Within PET-OMat-S (machine-learned potential), MnFe2Ni9 (space group P-3m1) (+1.5% biaxial strain in the (0001) plane) is found to have a strain-induced change in total energy of 5.994 meV/atom and a mean in-plane stress σ∥ (positive = tensile) of 5.576 GPa.
Within HSE06@PBE, a sheet of SnSe2 (+1% biaxial strain in its plane) is found to have a valence band maximum below the vacuum level of 6.59 eV.
Ge2SbScSe5 (space group P3m1, no. 156) was studied in rev-vdW-DF2 (remark: doubtful), where its electron effective mass equals 0.57 mₑ.
Within HSE, lanthanum zirconate (space group Fd-3m, no. 227) (+3% uniaxial deformation along [001]) is found to have a theoretical energy band gap of 5.51 eV.
Within PET-MAD-S 1.6 (machine-learned potential), zinc sulphide (space group P63/mmc, no. 194) is found to have a ΔE relative to the ZB phase of 328.2 meV/atom.
Within r²SCAN, V2Ta5C6Si (space group R3m, no. 160) ((0001) in-plane biaxial strain of +3%, no out-of-plane cell relaxation) is found to have an avg. NN distance rNN of 2.237 Å, a shortest Si–neighbor distance in the first coordination shell of 2.845 Å and a largest Si–ligand distance in the first coordination shell of 3.200 Å.
ordered W0.25Mo0.75Te2 (space group Pmm2, no. 25) was studied in rVV10, where its orientationally averaged effective hole mass (harmonic average) equals 1.330 mₑ.
Within r²SCAN, ordered Sn0.0625Ge0.0625Si0.875 (space group P-42m, no. 111) is found to have an electron effective mass of 0.27 mₑ.
SrCaTi2O6 (space group Fm-3m) was studied in rigid-ion Morse (force field), where its average volume per atom equals 11.7 Å3/atom.
ScB5N6 (space group P-6m2) was studied in PET-OMat-S (machine-learned potential) (remark: doubtful: it includes the strain energy of another functional's geometry), where its ΔHf equals -0.17 eV atom⁻¹.
intermetallic MoRe6Co (space group P-6m2, no. 187) was studied in GGA-PBEsol, where its theoretical energy band gap equals 0.00 eV.
Within GGA-PBE, CsCl-type CsAu (space group Pm-3m) is found to have a theoretical Eg^dir of 1.743 eV.
potassium lanthanum titanium oxide (KLaTi2O6) (space group P4/mmm, no. 123) ((100) in-plane biaxial strain of -3%) was studied in GGA-PBE (remark: doubtful), where its orientationally averaged effective hole mass (harmonic average) equals 1.123 mₑ.
n = 3 Ruddlesden–Popper Ti3Sr4O10 (-0.8% uniaxial deformation along [100]) was studied in GGA-PBEsol, where its average volume per atom equals 12.4 Å3/atom.
BiSb3Se3Te3 (space group R3m, no. 160) was studied in rVV10, where its theoretical energy band gap equals 0.18 eV.
Al4PN3 (space group P-43m, no. 215) was studied in DFT-LDA, where its minimum optical phonon frequency ω_min at the Γ point (imaginary modes negative) equals 244.5 cm-1.
cesium hexaiodostannate (space group Fm-3m, no. 225) ((001) in-plane biaxial strain of -1.5%) was studied in PET-MAD-S 1.6 (machine-learned potential), where its average volume per atom equals 44.2 Å3/atom. When unstrained Cs2SnI6 (Fm-3m) is measured, the volume is 43.67 Å³/atom (293 K, diffraction).
Within GGA-PBE, intermetallic Mn6Rh7Ga16 (space group Fm-3m, no. 225) is found to have a ΔHf of -0.28 eV atom⁻¹.
Within GGA-PBEsol, CdMg (space group P-6m2) is found to have an average volume per atom of 21.0 Å3/atom. Measurements on CdMg (Pmma) find a volume of 21.31 Å³/atom (diffraction).
Within GGA-PBE, intermetallic RuRe4 (space group I4/mmm, no. 139) (under an applied pressure of 3 GPa) is found to have an average volume per atom of 14.6 Å3/atom.
Within r²SCAN, TiTaWVC2 (space group Pm) (+1.5% uniaxial strain along [100]) is found to have a mean density of states in a window of roughly ±0.4 eV centred on EF of 0.409 states/eV per atom, a strain-induced change in total energy of 3.292 meV/atom and a stress along the uniaxial loading direction (positive for tension) of 5.743 GPa.
Within rSCAN, indium monotelluride (space group C2/m, no. 12) is found to have an orientationally averaged effective hole mass (harmonic average) of 0.188 mₑ. Measurements on InTe (tetragonal, I4/mcm) find a hole mass of 0.26 m_e.
Na3Li3Sb2 (space group P3m1) (on the lattice of Na3Li3As2) was studied in GGA-PBE, where its theoretical energy band gap equals 0.73 eV.
Within PBE+D3(BJ), Si2GeO6 (space group C222) (+2% biaxial strain in the (010) plane, other dimensions held) (remark: doubtful) is found to have an orientationally averaged effective hole mass (harmonic average) of 4.481 mₑ.